Calculated properties

HSE06 gives Bi at the Zr position (Bi_Zr) in ZrS (zirconium monosulfide) (I41md, tetragonal) (1 in 18) a calculated largest eigenvalue gap in the neighborhood of the Fermi level of 0.254 eV and a calculated energy gap between occupied and unoccupied states of 0.000 eV. Experiment gives undoped ZrS (NaCl type, Fm-3m) a band gap of 0 eV (a metal, no gap).

HSE06 gives neutral interstitial S (S_i) in Sn3Ge3STe5 (P1, triclinic) (24-atom cell) a calculated largest eigenvalue gap in the neighborhood of the Fermi level of 0.296 eV and a calculated energy gap between occupied and unoccupied states of 0.296 eV.

HSE06+D3(BJ) predicts that Hf2TiSSe5 (Cm, monoclinic) has a calculated largest eigenvalue gap in the neighborhood of the Fermi level of 0.726 eV and a calculated energy gap between occupied and unoccupied states of 0.726 eV.

HSE06 predicts that neutral interstitial Se (Se_i) in KBiSSe (R3m, rhombohedral) (28-atom cell) has a calculated largest eigenvalue gap in the neighborhood of the Fermi level of 1.588 eV and a calculated energy gap between occupied and unoccupied states of 1.588 eV.

rVV10 gives Ag substituting for Sb in Sb2Se2Te (R-3m) (1 in 14) a calculated largest eigenvalue gap in the neighborhood of the Fermi level of 0.334 eV and a calculated energy gap between occupied and unoccupied states of 0.000 eV.

r2SCAN gives O at the F position (O_F) (site 1 of 2) in trirutile-type lithium hexafluorotitanate (4.17% O) a calculated largest eigenvalue gap in the neighborhood of the Fermi level of 1.912 eV and a calculated energy gap between occupied and unoccupied states of 1.912 eV.

B3LYP predicts that Sc at the vanadium position (Sc_V) in InVO4 (indium orthovanadate) (Cmcm, orthorhombic) (1 in 6) has a calculated largest eigenvalue gap in the neighborhood of the Fermi level of 2.704 eV, a calculated energy gap between occupied and unoccupied states of 2.704 eV, a total spin moment per cell of 2 μ_B and a maximum atom-resolved spin moment of 0.840 μ_B.

HSE06 predicts that a neutral vacancy on the Se sublattice (V_Se) (site 3 of 5) in Mg2Cd4SSe5 (Pm, monoclinic) (48-atom cell) (remark: doubtful) has a calculated largest eigenvalue gap in the neighborhood of the Fermi level of 2.207 eV and a calculated energy gap between occupied and unoccupied states of 2.207 eV.

HSE06 predicts that Cs6Na3Ir3O2Cl16 (P1) (close pair) has a calculated largest eigenvalue gap in the neighborhood of the Fermi level of 1.874 eV, a calculated energy gap between occupied and unoccupied states of 1.874 eV, a total spin moment per cell of 2 μ_B, a maximum atom-resolved spin moment of 0.696 μ_B and an energy of the pair relative to the two isolated defects of -0.230 eV.

HSE06 predicts that Al2B3N5 (Imm2) has a calculated largest eigenvalue gap in the neighborhood of the Fermi level of 4.416 eV and a calculated energy gap between occupied and unoccupied states of 4.416 eV.

vdW-DF-C09 predicts that Si at the B position (Si_B) in GaBP2 (P-4m2, tetragonal) (12.5% Si) has a calculated largest eigenvalue gap in the neighborhood of the Fermi level of 0.510 eV and a calculated energy gap between occupied and unoccupied states of 0.000 eV.

r2SCAN predicts that a neutral Zn-on-Hg antisite defect (Zn_Hg) in HgZn3STe3 (Amm2, orthorhombic) (32-atom cell) has a calculated largest eigenvalue gap in the neighborhood of the Fermi level of 0.591 eV and a calculated energy gap between occupied and unoccupied states of 0.591 eV.

HISS gives a neutral vacancy on the Hf sublattice (V_Hf) in ordered Hf0.5Ti0.5O2 (Pnc2, orthorhombic) (24-atom cell) (remark: doubtful) a calculated largest eigenvalue gap in the neighborhood of the Fermi level of 2.109 eV. In the lab, Hf0.5Ti0.5O2 (orthorhombic, Pbcn) shows an optical gap of 3.42 eV (film, annealed, indirect allowed transition, XPS Hf:Ti 0.38:0.62, optical absorption).

HSE06 predicts that S at the O position (S_O) in double perovskite barium ytterbium niobate (1 in 18) (remark: 4f levels left out) has a calculated largest eigenvalue gap in the neighborhood of the Fermi level of 3.650 eV and a calculated energy gap between occupied and unoccupied states of 3.650 eV.

r²SCAN+D3(BJ) gives Br at the Cl position (Br_Cl) (site 6 of 6) in AlICl6 (P21, monoclinic) (1 in 24) a calculated largest eigenvalue gap in the neighborhood of the Fermi level of 2.429 eV and a calculated energy gap between occupied and unoccupied states of 2.429 eV.

HSEsol+SOC gives Se at the Si position (Se_Si) in chalcopyrite zinc silicon diphosphide (1 in 8) a calculated largest eigenvalue gap in the neighborhood of the Fermi level of 0.513 eV and a calculated energy gap between occupied and unoccupied states of 0.513 eV. Measurements on ZnSiP2 (chalcopyrite, I-42d) find a band gap of 2.1 eV (earlier experiments on single crystals).

HSE06 gives a neutral P-on-Zn antisite (site 1 of 2) in Zn2SiGeP4 (I-4) (40-atom cell) a calculated largest eigenvalue gap in the neighborhood of the Fermi level of 0.944 eV and a calculated energy gap between occupied and unoccupied states of 0.000 eV.

HSE06 gives Cl at the S position (Cl_S) in ordered Mg0.5Zn0.5S (P-4m2, tetragonal) (1 in 16) a calculated largest eigenvalue gap in the neighborhood of the Fermi level of 3.563 eV and a calculated energy gap between occupied and unoccupied states of 0.000 eV.

r²SCAN+D3(BJ)-ATM gives a neutral Hg vacancy (site 1 of 3) in Hg3Zn2Se5 (Cm) (30-atom cell) a calculated largest eigenvalue gap in the neighborhood of the Fermi level of 0.229 eV and a calculated energy gap between occupied and unoccupied states of 0.000 eV.

HSE06 gives P substituting for Se in Cd3ZnS2Se2 (Cmm2) (1 in 8) a calculated largest eigenvalue gap in the neighborhood of the Fermi level of 1.652 eV.

PBEsol predicts that neutral interstitial S (S_i) in MgCd2S2Se (Cm, monoclinic) (36-atom cell) has a calculated largest eigenvalue gap in the neighborhood of the Fermi level of 1.123 eV and a calculated energy gap between occupied and unoccupied states of 1.123 eV.

DSH gives Hf substituting for Bi in BiBO3 (P21/c) (1 in 8) (remark: doubtful) a calculated largest eigenvalue gap in the neighborhood of the Fermi level of 2.632 eV.

HSE06 predicts that Ba2SiO2S2 (P21/m) has a calculated largest eigenvalue gap in the neighborhood of the Fermi level of 4.409 eV and a calculated energy gap between occupied and unoccupied states of 4.409 eV.

HSE06 gives Sc at the Cd position (Sc_Cd) in stannite Cu2CdGeTe4 (1 in 4) a calculated largest eigenvalue gap in the neighborhood of the Fermi level of 0.252 eV and a calculated energy gap between occupied and unoccupied states of 0.000 eV.

HSE06 predicts that Ir at the Sc position (Ir_Sc) in zircon-type scandium orthovanadate (1 in 6) has a calculated largest eigenvalue gap in the neighborhood of the Fermi level of 2.517 eV and a calculated energy gap between occupied and unoccupied states of 2.517 eV. Experiment gives undoped ScVO4 (I41/amd) an optical gap of 3.49 eV (77 K, lowest band of the luminescence excitation spectrum).

HSE06 gives a neutral vacancy on the Sb sublattice (V_Sb) (site 2 of 6) in InAl5Sb6 (Pm, monoclinic) (24-atom cell) a calculated largest eigenvalue gap in the neighborhood of the Fermi level of 0.492 eV and a calculated energy gap between occupied and unoccupied states of 0.000 eV.

PBEsol gives As at the Se position (As_Se) in BeCu2SiSe4 (I-42m, tetragonal) (25% As) a calculated largest eigenvalue gap in the neighborhood of the Fermi level of 0.356 eV and a calculated energy gap between occupied and unoccupied states of 0.000 eV.

HSE06 gives a neutral vacancy on the Na sublattice (V_Na) in Na4UO5 (I4/m, tetragonal) (40-atom cell) a calculated largest eigenvalue gap in the neighborhood of the Fermi level of 3.478 eV, a calculated energy gap between occupied and unoccupied states of 0.139 eV, a total spin moment per cell of 1 μ_B and a maximum atom-resolved spin moment of 0.181 μ_B.

HSE06 gives NaBiZr2O6 (R3, rhombohedral) a calculated largest eigenvalue gap in the neighborhood of the Fermi level of 4.568 eV and a calculated energy gap between occupied and unoccupied states of 4.568 eV.

HSE06 predicts that a neutral Se-on-Ge antisite defect (Se_Ge) in GeSe2 (germanium(IV) selenide) (I-42d, tetragonal) (30-atom cell) has a calculated largest eigenvalue gap in the neighborhood of the Fermi level of 1.706 eV and a calculated energy gap between occupied and unoccupied states of 1.706 eV. Experiment gives undoped GeSe2 (amorphous, glass) an optical gap of 2.24 eV (approximate).

N12-SX gives a neutral Cd-on-Ga antisite defect (Cd_Ga) in CdGa2SiO6 (P-3m1, trigonal) (40-atom cell) a calculated largest eigenvalue gap in the neighborhood of the Fermi level of 2.099 eV, a calculated energy gap between occupied and unoccupied states of 0.000 eV, a total spin moment per cell of 1 μ_B and a maximum atom-resolved spin moment of 0.299 μ_B.

PBEsol predicts that O substituting for N in a sheet of AlB2N3 (8.33% O) (remark: doubtful: the moment doesn't fit the electron count, so bands are partly filled on this k-mesh) has a calculated largest eigenvalue gap in the neighborhood of the Fermi level of 3.727 eV and a calculated energy gap between occupied and unoccupied states of 0.000 eV.